Al2NP (space group #160), (11-20)-oriented surface, thickness t = 3.5 Å by HSE06 => E_vac − E_CBM 2.87 eV
Ni-Al compound Ni3Al4 (space group #12), (0 0 1)-oriented surface, thickness t = 4.6 Å by PBEsol (remark: doubtful: it includes the strain energy of another functional's geometry) => surface energy per unit area 1.62 J/m2
fluorite-type titanium dihydride, (1 1 1)-oriented surface, thickness t = 23.0 Å by PBE => DOS within ~0.2 eV of EF 0.656 states/eV per atom
Mn2OS (space group #166), neutral vacant Mn site, periodic cell with 28 atoms by LDA (remark: not the ground state) => DOS within ~0.4 eV of EF 0.522 states/eV per atom, degree of spin polarisation around EF 4.97 %, cell spin magnetic moment 54.43 Bohr magnetons, largest local spin magnetic moment μ_spin 4.243 Bohr magnetons
Ta3WMo2 (space group Amm2), Ag substituting for Mo (14-fold site), 12.5% Ag by r²SCAN => DOS within ~0.4 eV of EF 0.732 states/eV per atom
molybdenum (space group #229), (1 1 1)-oriented surface, thickness t = 7.3 Å by r²SCAN => DOS within ~0.2 eV of EF 0.923 states/eV per atom
ordered Si0.5Ge0.5 (space group #8), neutral vacant Si site (next to 2 Ge and 2 Si), periodic cell with 36 atoms by PBE (remark: doubtful) => cell spin magnetic moment 0.245 Bohr magnetons, largest local spin magnetic moment μ_spin 0.025 Bohr magnetons
Au-Bi compound Au3Bi (space group #59) by PBE+D4 => DOS within ~0.2 eV of EF 0.439 states/eV per atom
silicon dioxide, (100)-cut slab, ≈8 Å thick, O → Se substitution at the outermost O sites by HSEsol (remark: doubtful: this k-mesh is coarse for a metal) => electron work function 4.08 eV
WTaS2Se2 (space group #156), substitutional I on the Se site (next to 3 W), 1 out of 8 by r2SCAN+rVV10 (remark: doubtful: the cells may differ in a second way, such as a distortion that only some of them made, so their differences needn't come from the stated change) => DOS within ~0.4 eV of EF 0.353 states/eV per atom
beta-hafnium nitride chloride by r2SCAN+rVV10 => calculated band gap Eg 2.48 eV; vs measured: band gap 3.5 eV (β, indirect, approximate)
TiTaSi4 (titanium tantalum silicide) (space group #22) by PBE (remark: doubtful: it includes the strain energy of another functional's geometry) => E_form -0.52 eV per atom
CoNiSi4 (cobalt nickel silicide) (space group #123), biaxially strained by -2% in the (001) plane by PBEsol => a 3.693 Å, unit-cell edge length c 5.477 Å
SrCl2 (space group Pnnm), (100) surface, 13.2 Å film by HSE06@PBE => calculated band gap Eg 6.35 eV; vs measured: bulk SrCl2 (Fm-3m): band gap 7.5 eV (Cl K and L2)
tetragonal strontium magnesium tungstate, neutral W on the Mg site, periodic cell with 40 atoms by PBE (remark: doubtful) => cell spin magnetic moment 2 Bohr magnetons, largest local spin magnetic moment μ_spin 0.536 Bohr magnetons
ordered Sn0.5Si1.5GeC (space group #156) by r2SCAN+SOC => DOS within ~0.4 eV of EF 0.095 states/eV per atom
Hf2CN (space group #166), neutral C on the N site, 28-atom cell, μi = μi(pure element) by AM05 (remark: doubtful: it includes the strain energy of another functional's geometry) => E_form 1.65 eV
Cu-Ni-Sn compound Cu2NiSn (space group #59), (1 0 0)-oriented surface, thickness t = 8.6 Å by PBEsol => avg. NN distance rNN 2.553 Å, vertical distance between the film's topmost and bottommost nuclei 6.868 Å, shortest interatomic distance 2.527 Å
cesium graphite (space group #191), (10-10)-oriented surface, thickness t = 4.3 Å by PBEsol => avg. NN distance rNN 1.487 Å, vertical distance between the film's topmost and bottommost nuclei 3.584 Å, shortest interatomic distance 1.242 Å
PtSeTe (space group P3m1), (11-20) surface, 5.9 Å film by PBE => avg. NN distance rNN 2.540 Å, vertical distance between the film's topmost and bottommost nuclei 3.692 Å, shortest interatomic distance 2.454 Å
aluminium arsenate (space group #82) by PBEsol => a 5.124 Å, unit-cell edge length c 7.561 Å, theoretical density 2.775 g/cm³, avg. NN distance rNN 1.706 Å, mean bond length at the As site for 4-fold coordination 1.696 Å; vs measured: AlAsO4 (trigonal, P3121): density 3.36 g/cm³ (293 K, X-ray density)
NiZnSe2 (space group R-3m), In substituting for Zn, under -1.6% of biaxial strain in the (0001) plane ({111} on the underlying cubic axes), 1 in 7 by LDA => DOS within ~0.4 eV of EF 0.591 states/eV per atom
Sc-Zn compound ScZn2 (space group #141) by PBE => DOS within ~0.4 eV of EF 0.645 states/eV per atom
Cu-Pd-Sn compound CuPdSn8 (space group #21) by WC (remark: doubtful: it includes the strain energy of another functional's geometry) => excess enthalpy over a mechanical mixture of Ccce CuSn4 and Ccce PdSn4 -2.554 meV atom⁻¹
ε-indium(III) sulfide by r2SCAN+rVV10 => incompressibility 86 GPa; vs measured: In2S3 (I41/amd): bulk modulus 57 GPa (powder, 300 K, synchrotron X-ray diffraction in a diamond anvil cell)
O3-LCO by LAK => calculated band gap Eg 2.31 eV
YSeH (space group #187) by HSE06 => calculated max. energy gap near EF 2.337 eV, calculated energy separation between the highest filled and lowest empty states 2.337 eV
TiSn2S3Se3 (space group P3m1), Bi substituting for Sn (site 2 of 2), 1 in 8 by PBE+D3(BJ) (remark: doubtful) => cell spin magnetic moment 0.485 Bohr magnetons, largest local spin magnetic moment μ_spin 0.042 Bohr magnetons
O3-type sodium chromium disulfide (space group #166), (11-20)-oriented surface, thickness t = 7.1 Å by LAK => E_vac − E_CBM 4.03 eV
CrMo3C2N2 (space group P-3m1) by LDA (remark: doubtful: it includes the strain energy of another functional's geometry) => E_form -0.51 eV per atom
Ni (space group Fm-3m), (111) surface, 22.3 Å film by PBE => net magnetization 0.62 Bohr magnetons per atom
ordered ZrIn1.5Al1.5 (space group #115), neutral In on the Al site (next to 4 Al, 4 In and 4 Zr), 32-atom cell, μi = μi(pure element) by PBE => E_form 0.35 eV